Task: estimate the DFT (PBEsol) result for tetragonal Pb5S2SeTe2 (space group I4mm) (biaxial ε∥ = +3%, (110) plane) (remark: doubtful).
Answer: reciprocal of the direction-averaged inverse hole effective mass 0.229 m_e

Task: estimate the HSE06 hybrid DFT result for Rb2MgCdF6 (space group Fm-3m) (+1% biaxial strain in the (001) plane).
Answer: cell volume per atom 15.6 Å³/atom

Task: estimate the BEEF-vdW result for tetragonal NiPt2La (space group P4/mmm).
Answer: Debye temperature (elastic) 233.7 K

Q: What does MACE-MPA-0 (machine-learned potential) give for orthorhombic IrCuMo4WTa (space group Pmm2) (biaxial ε∥ = +3%, (010) plane)?
A: The strain-induced change in total energy is 38.24 meV per atom and the mean in-plane stress σ∥ (positive = tensile) is 12.21 GPa.

Task: estimate the DFT (PBEsol) result for tetragonal NiLaO2 (space group P4/mmm).
Answer: K0 169 GPa

Q: What does r2SCAN meta-GGA give for tetragonal BiCuTe2 (space group I-42d)?
A: The cell volume per atom is 33.9 Å³/atom.

Task: estimate the DFT-LDA result for tetragonal CrCa2O3I (space group P4/nmm) (remark: without LO-TO splitting).
Answer: highest optical phonon frequency at Γ 732 cm^-1

Q: What does rev-vdW-DF2 give for Sn2PtTe6 (space group P-3m1) (-1.2% biaxial strain in the (10-10) plane)?
A: The cell volume per atom is 28.6 Å³/atom.

Task: estimate the vdW-DF-cx result for tetragonal lanthanum chromate(V) (space group I41/a) (ferromagnetic configuration).
Answer: net spin moment 0.17 μB/atom

Task: estimate the HSE06 hybrid DFT result for scheelite-type lead tungstate (space group I41/a).
Answer: calculated electronic band gap 4.28 eV
In experiments on it, the band gap is 4.7 eV (thermoluminescence and photocurrent).

Q: What does r2SCAN meta-GGA give for δ′-Ti2N (space group I41/amd) (-1.2% uniaxial strain along [001])?
A: The lattice constant a is 4.144 angstrom, the unit-cell parameter c is 8.758 angstrom, the mass per unit volume is 4.847 g cm⁻³, the mean distance to the closest neighbouring atom is 2.040 angstrom, the minimum first-shell distance around N is 2.040 angstrom and the longest N–X distance (X = first-shell neighbor) is 2.077 angstrom.
Experiment gives unstrained Ti2N (P42/mnm) a density of 4.91 g/cm³ (X-ray density). Experiment gives unstrained Ti2N (δ', I41/amd) a = 4.14, c = 8.805 Å (298 K, nominal composition, outside single-phase range).

Q: What does r²SCAN+D3(BJ) give for rhombohedral hafnium diselenide (space group R-3m)?
A: The lattice constant a is 3.746 angstrom, the unit-cell parameter c is 19.04 angstrom, the mass per unit volume is 7.242 g cm⁻³ and the mean distance to the closest neighbouring atom is 2.663 angstrom.
Measurements on HfSe2 (P-3m1) find a density of 7.46 g/cm³.

Q: What does AM05 give for cubic SnAuNi (space group F-43m)?
A: The calculated electronic band gap is 0.00 eV.

Q: What does r²SCAN+rVV10 give for tetragonal In2Cu2NiAuZr2 (space group P-4m2)?
A: The cell volume per atom is 16.7 Å³/atom.

Q: What does r2SCAN meta-GGA give for rhombohedral In2AgAu2Co (space group R3m) (cell parameters taken from PdAu2AgIn2)?
A: The mean distance to the closest neighbouring atom is 2.730 angstrom and the average of the 7 shortest interatomic distances from the Co site is 2.800 angstrom.

Q: What does vdW-DF-cx give for trigonal V2O (space group P-3m1) (remark: doubtful: the cell is unstable against strain in DFT)?
A: The c11 is 336.0 GPa, the c12 is 237.0 GPa, the c13 is 167.3 GPa, the c33 is 465.7 GPa and the c44 is -322.3 GPa.

Q: What does WC give for a free-standing 2D crystal of ReMoSe4 (uniaxial Δa/a0 = +1%, with a the shortest lattice vector)?
A: The workfunction is 4.30 eV.

Q: What does SevenNet-l3i5 (machine-learned potential) give for monoclinic SnSr2S3 (space group C2/c)?
A: The shear modulus (VRH average) is 24.83 GPa, the E_VRH is 63.79 GPa, the maximum zone-centre vibrational frequency of the computational cell is 230.7 cm^-1, the energy per atom referenced to the Immm atomic arrangement is -0.312 meV per atom, the Poisson's ratio (Voigt–Reuss–Hill average) is 0.285 and the isotropic aggregate VP is 4.566 km/s.

Q: What does revTPSS give for SrCaTe4 (space group P4/nbm)?
A: The formation energy per atom is -1.20 eV atom⁻¹.

Q: What does SevenNet-l3i5 (machine-learned potential) give for trigonal CuCoRhIr (space group P3m1)?
A: The cell volume per atom is 13.1 Å³/atom.

Q: What does LDA+U give for tetragonal AuCuBa4As2 (space group P4/mmm)?
A: The cell volume per atom is 28.7 Å³/atom.

Q: What does r2SCAN meta-GGA give for orthorhombic NiAg2GeSe4 (space group Pmn21)?
A: The formation energy per atom is -0.18 eV atom⁻¹.

Task: estimate the mBEEF result for NbIr (space group P4/mmm).
Answer: cell volume per atom 15.4 Å³/atom
Experiment gives it a volume of 15.65 Å³/atom (diffraction).

Task: estimate the DFT (PBEsol) result for trigonal Co8MoWTi2 (space group P3m1) (shear strain of +5.4% between the [0001] and [1-100] directions).
Answer: net spin moment 0.37 μB/atom

Q: What does PET-OMat-S (machine-learned potential) give for triclinic BiLa4As2Te (space group P-1)?
A: The shear modulus (VRH average) is 30.64 GPa, the E_VRH is 78.04 GPa, the maximum zone-centre vibrational frequency of the computational cell is 155.4 cm^-1, the energy per atom referenced to the P2/m atomic arrangement is 32.29 meV per atom, the Poisson's ratio (Voigt–Reuss–Hill average) is 0.274 and the isotropic aggregate VP is 3.845 km/s.

Task: estimate the PBEsol+SOC result for NiAs-type ScTe (space group P63/mmc) (-2.4% uniaxial strain along [11-20], other dimensions held).
Answer: density of states N(E) averaged over approximately EF ± 0.2 eV 0.825 states/eV per atom

Q: What does HSE06 hybrid DFT give for hexagonal AuBaP (space group P-6m2)?
A: The density of states N(E) averaged over approximately EF ± 0.2 eV is 0.045 states/eV per atom.

Task: estimate the r2SCAN meta-GGA result for orthorhombic IrOsLa2Si4 (space group Amm2).
Answer: formation energy per atom -0.90 eV atom⁻¹

Q: What does DFT-LDA give for H4CrO2Cl2 (space group C2/m) (spins 120° spiral)?
A: The maximum site-projected spin moment is 3.627 μ_B and the E − E(FM start) is -23.77 meV per Cr atom.

Task: estimate the r2SCAN meta-GGA result for tetragonal Ga3Au5 (space group P4/mmm).
Answer: density of states N(E) averaged over approximately EF ± 0.2 eV 0.298 states/eV per atom

Task: estimate the RS-DDH result for LaYO3 (space group P-6m2) (+1.6% biaxial strain in the (0001) plane).
Answer: calculated electronic band gap 4.11 eV

Task: estimate the r2SCAN meta-GGA result for trigonal BiSnPd2Au (space group P3m1).
Answer: mass per unit volume 10.60 g cm⁻³, mean distance to the closest neighbouring atom 2.694 angstrom, lattice constant a 4.024 angstrom, unit-cell parameter c 8.240 angstrom and Pd-site bond distance averaged over the first neighbor shell 2.713 angstrom